DFT results

According to HSE06, on the structure from r2SCAN+rVV10, of the electrons alone, at long wavelengths, BaTeO3 (P21/m) has a HSE06-calculated refractive-index anisotropy Δn of 0.154 and a refractive index n (HSE06) of 1.888. At the DFT (r2SCAN) level, Ti4ZnBi2 (I4/mcm) shows a crystallographic density D$_{x}$ of 7.92 g/cm^3, a formation energy ΔE$_{cp}$ relative to the most competing phases of -10 meV/atom, a cohesive energy E$_{c}$ of 3.81 eV/atom and a density of states at the Fermi energy of 0.62 per eV per atom. At the DFT (r2SCAN) level, a (010) slab of LaYO$_{2}$(O$_{2}$) (#8) shows a surface energy γ of 1.13 J m⁻². According to r2SCAN, with independent particles, PrHg6 (P4/mmm) has an Im(ñ) of the film at 193 nm of 1.39 and a 193 nm refractive index (RI) of the film of 0.82. At the DFT (r2SCAN) level, NdMn$_{2}$Si$_{2}$ (#139) (remark: 4f moments left out) shows a maximum local magnetic moment of 3.42 Bohr magnetons, a spontaneous magnetization of 0.00 T, a spin polarization ratio at the Fermi energy (absolute value) of 0.00 % and an energy of the lowest non-ferromagnetic order relative to the ferromagnetic state of -82 meV per magnetic atom. Experiment gives NdMn2Si2 (I4/mmm) an ordered moment of 2.83 μB (for Nd, 1.6 K, neutron diffraction) and a saturation moment per atom of 1.03 μB (ThCr2Si2 type, powder, 4.2 K, at 20 kOe, Faraday method). According to DFT (r2SCAN), a (10-10)-oriented Ti$_{2}$HgN surface (#194) has a surface energy γ of 1.65 J m⁻². At the DFT (r2SCAN) level, Sc4BS3 (Cmmm) shows a λ⟨ω²⟩ (r2SCAN, with any SOC correction) of 278 meV² and an α²F-weighted log-average phonon energy from r2SCAN, including any correction for SOC of 29.8 meV. According to G0W0@r2SCAN, with spin-orbit coupling where it matters, at 300 K, Lu$_{3}$AlO$_{6}$ (#148) has a G0W0 hole density-of-states effective mass of 7.48 m0. At the r2SCAN+U level, Gd$_{2}$WO$_{6}$ (#19) shows a lowest optical phonon frequency ω$_{opt}$(Γ) of 62 cm⁻¹. According to G0W0@r2SCAN, Bi$_{2}$Ge$_{2}$O$_{7}$ (#12) has a fast impact-ionisation onset E$_{onset}$ (electrons, G0W0) of 8.39 eV, a one-shot GW band gap adopted for the impact-ionization rate calculation of 3.72 eV, a fast impact ionisation onset E$_{onset}$ for holes (G₀W₀) of 7.6 eV and a one-shot GW lifetime of electrons 15 eV above the bottom of the conduction band of 1.44 fs. According to hybrid DFT (HSE06), AgCu$_{2}$PS$_{4}$ (#31) has a calculated bandgap energy of 2.48 eV. At the r2SCAN, quasi-harmonic to first order level, half-Heusler TiNiSb shows a direction-averaged linear expansion coefficient α$_{L}$(300 K) computed with the r2SCAN functional of 10.7 ppm/°C, a r²SCAN mean coefficient of linear thermal expansion (CLTE) between 300 and 1000 K of 11.1 ppm/°C, a Grüneisen γ (300 K, r²SCAN) of 1.76 and an isochoric temperature derivative of pressure at 300 K from r2SCAN of 4.06 MPa/K. According to DFT (r2SCAN), tellurobismuthite (bismuth(III) telluride) has an incompressibility of 20 GPa. As measured, it has a bulk modulus of 37.4 GPa (at room temperature). According to r2SCANh, antifluorite disodium oxide has a volume of 13.7 Å3/atom. Experiment gives it a volume of 14.25 Å³/atom (diffraction). At the r2SCAN+rVV10 level, PdSO3 (P21/m) shows a net spin moment of 0.00 μ_B/atom. At the Ziman's formula (on r2SCAN's electron-phonon coupling, with PBEsol's spin-orbit correction) level, ZrSn$_{2}$ (#70) shows a phonon-limited TCR at 300 K (r2SCAN, including any SOC correction) of 0.354 % per K. According to r2SCAN+U, SrCu(TeO3)2 (C2/c) has a net spin moment of 0.00 μ_B/atom. At the DFT (r2SCAN) level, Li$_{2}$CuSn (#216) shows a volume of 15.3 Å3/atom. When it is measured, the volume is 15.49 Å³/atom (diffraction). According to DFT (r2SCAN), spinel Ni2CoO4 (Fd-3m) has a net spin moment of 0.14 μ_B/atom. According to r2SCAN+rVV10, a (100)-oriented ordered In$_{0.875}$Al$_{0.125}$As surface (#216) has a surface energy γ of 0.88 J m⁻². According to the Bethe-Salpeter equation (on r2SCAN's bands), Sr5Nb4O15 (P-3c1) has a BSE binding energy of the lowest singlet exciton of 0.790 eV, a singlet–triplet energy gap ΔE$_{ST}$ of 161.8 meV, a lowest bright exciton oscillator strength for optimally polarised light of 0.3 per nm³, a total oscillator strength of the lowest bright exciton of 0.18 per nm³, an E(first non-dark singlet) − E(S$_{1}$) of 112 meV and an energy of the first bright exciton relative to the lowest singlet exciton of 112 meV. At the hybrid DFT (HSE06) level, Bi$_{3}$AlS$_{6}$ (#11) shows a calculated bandgap energy of 1.87 eV. At the r2SCAN+U level, rutile cobalt difluoride shows a maximum local magnetic moment of 2.64 Bohr magnetons, a spontaneous magnetization of 0.00 T and an energy of the lowest non-ferromagnetic order relative to the ferromagnetic state of -12 meV per magnetic atom. Measurements on it find an ordered moment of 2.57 μB (for Co, at a low temperature). At the r2SCAN+rVV10 level, Sr2Hf7O16 (R-3) shows a net spin moment of 0.00 μ_B/atom.